Simulation summary

Measurements on AlN (P63mc) find a volume of 10.43 Å³/atom (diffraction). With DFT (PBE), we obtain for layered hexagonal AlN [P63/mmc] a mean atomic volume of 10.0 Å³ per atom.
Calculations on ordered Ge0.125Si0.875C [R3m, No. 160] with GFN1-xTB (tight binding) yield a hole conductivity effective mass (directional harmonic mean) of 0.970 m_0.
Experimentally, Ge2Bi2Te5 (P-3m1) has a formation enthalpy of -0.2418 eV/atom (powder, 298 K, EMF of concentration cells). With DFT (r2SCAN), we obtain for Ge2Bi2Te5 [Cm, No. 8] (remark: doubtful: it includes the strain energy of another functional's geometry) an E_form of -0.10 eV/atom.
With HSEsol, we obtain for a free-standing 2D crystal of NaSbSeTe (+1.2% uniaxial strain along a shortest lattice vector) a calculated bandgap of 0.50 eV.
Calculations on CdGe2SiTe5 [P3m1, No. 156] (-2.4% biaxial strain in the (0001) plane, other dimensions held) with DFT (PBE) yield an average DOS within approximately ±0.2 eV of the Fermi level of 0.546 states/eV per atom.
With HSEsol, we obtain for ordered Sc0.75In0.25N [Cmmm, No. 65] a calculated minimum vertical band gap of 1.808 eV.
With DFT (PBE), we obtain for SrCaO2 [R-3m] (at 4 GPa) an a-axis lattice constant of 3.497 Å, a cell parameter along the c axis of 17.18 Å, a density ρ of 4.372 g/cc and a nearest-neighbor distance averaged over all atoms of 2.452 Å.
With DFT (PBE), we obtain for ordered Hf0.5Zr0.5GeO4 [I-4, No. 82] a CBM effective mass of 0.81 m_0.